compound  symmetry  system  experimental value  theory  remark  result
LaCuOSe  P4/nmm  substitutional Ti impurity at the La site, 1 out of 8  undoped LaCuOSe (ZrCuSiAs type, P4/nmm): band gap 2.8 eV  RPBE  -  calculated widest band gap in the vicinity of the Fermi level 0.809 eV; calculated HOMO-LUMO energy gap ΔEHL 0.809 eV
NbWS2Se2  -  neutral Se antisite on the S site (next to 1 Nb and 2 W) in a sheet, 36-atom supercell  -  GGA-PBEsol  doubtful  work function φ 5.71 eV
CoWP  Pnma  (001) surface, 13.5 Å thick layer  -  GGA-PBEsol  -  work function φ 4.44 eV
ordered NiGe0.5Si0.5  Pmn21  (010) surface, 5.2 Å thick layer  -  DFT-LDA  -  calculated band gap 0.00 eV
Tl2SrPbI6  C2/m  -  -  GGA-PBEsol  -  atomic volume 40.4 Å3/atom
ZnSiAsBi  R3m  (11-20) surface, 6.2 Å thick layer  -  GGA-PBEsol  -  density of states within about 0.2 eV of the Fermi energy 0.477 states/eV per atom
ordered Ti2Ga0.5Al0.5C  P-6m2  neutral N interstitial defect, 32-atom supercell  -  GGA-PBE  -  maximum atomic displacement in the host lattice 0.167 Å
CoC2N2S2  C2/m  two-dimensional crystal, number of layers: 1  -  DFT-LDA  -  largest single-site spin moment (m_max) 0.760 Bohr magnetons
ordered Sn0.5Ge0.5Te  Cm  (010) surface, 6.4 Å thick layer  -  GGA-PBEsol  -  E_surf 0.43 J m-2
fluorite-type NiSi2  -  (110) surface, 5.7 Å thick layer  NiSi2 (Fm-3m): work function 5.03 eV  GGA-PBEsol  -  work function φ 5.05 eV
AgCd2AlTe4  Pmm2  -  -  GGA-PBEsol  -  density of states within about 0.4 eV of the Fermi energy 0.044 states/eV per atom
InAlS3  Cm  -  -  revPBE+D3(BJ)  doubtful  electron effective mass 0.42 m_e
Ge2CO2  I-4m2  two-dimensional crystal, number of layers: 1  -  MACE-MPA-0+D3(BJ) (machine-learned potential)  -  cleavage energy Ecl 0.77 J m-2
TiWGe2Si2  F222  -  -  r2SCAN meta-GGA  doubtful: it includes the strain energy of another functional's geometry  formation energy -0.20 eV per atom
ZnF2  P6222  -  ZnF2 (P42/mnm): volume 11.55 Å³/atom (diffraction)  SevenNet-l3i5+D3(BJ) (machine-learned potential)  -  atomic volume 23.1 Å3/atom
TaNb2CN2  Imm2  (010) surface, 8.8 Å thick layer  -  GGA-PBE  -  work function φ 2.93 eV
TiCrV2O8  C2/m  -  -  DFT-LDA  doubtful  density of states within about 0.4 eV of the Fermi energy 0.297 states/eV per atom; DOS spin polarization near EF -51.77 %
PtAl  -  thin film exposing the (001) face, ≈10-Å-thick layer  -  WC  -  work function φ 4.59 eV
HfTi2N3  P-3m1  (10-10) surface, 5.3 Å film  -  GGA-PBEsol  -  average nearest-neighbour interatomic distance 1.945 Å; film thickness measured between the outermost atomic centers 4.148 Å; smallest interatomic separation 1.908 Å
Hf3Zr2N5  R-3m  neutral O interstitial, 40-atom cell, from the pure elements  -  MACE-MPA-0 (machine-learned potential)  -  formation enthalpy -0.65 eV
VCoSi  F-43m  -  -  GGA-PBE  -  lattice constant a 5.417 Å; density 5.765 g cm⁻³; average nearest-neighbour interatomic distance 2.346 Å; average distance from Si to its 4 nearest neighbors 2.346 Å
Ta2O5  C2/m  -  -  GGA-PBE  -  average distance from Ta to its 5 nearest neighbors 1.943 Å
ordered PbZr0.5Ti0.5O3  P4mm  -  -  GGA-PBE  -  atomic volume 14.3 Å3/atom
Na2NiO2  Immm  neutral Ni vacancy, 35-atom cell, from the pure elements  -  AM05  doubtful: it includes the strain energy of another functional's geometry  formation enthalpy 2.14 eV
NaGeN  P63mc  -  -  HSE06 hybrid DFT  -  calculated band gap 2.45 eV
CoNiTe4  P-3m1  -  -  MACE-MPA-0 (machine-learned potential)  -  wavenumber of the lowest-lying optical phonon at the Brillouin zone centre (negative if imaginary) 22.89 cm^-1
LaYScAlO6  R3  -  -  SevenNet-l3i5 (machine-learned potential)  -  elastic Debye temperature θD 547.6 K
SnPbGe2Se4  P4/mmm  -  -  MACE-MPA-0 (machine-learned potential)  -  formation energy -0.31 eV per atom
InGaAlAs3  P3m1  (11-20) surface, 6.2 Å thick layer  -  GGA-PBE  -  average nearest-neighbour interatomic distance 2.505 Å; film thickness measured between the outermost atomic centers 4.921 Å; smallest interatomic separation 2.454 Å
Li16Nb2N8O  R-3  neutral Cu interstitial defect, supercell size: 27 atoms, reference: pure elements  -  MACE-MPA-0 (machine-learned potential)  -  formation enthalpy 2.65 eV
LaAlSi  I41md  neutral Al antisite on the La site, supercell size: 30 atoms, reference: pure elements  -  r2SCAN meta-GGA  -  formation enthalpy 4.33 eV
Ir3Te4Se4  P-1  substitutional P impurity at the Se site (3-fold site), 1 out of 12  -  GGA-PBE  doubtful: it includes the strain energy of another functional's geometry  substitution energy E_sub 0.14 eV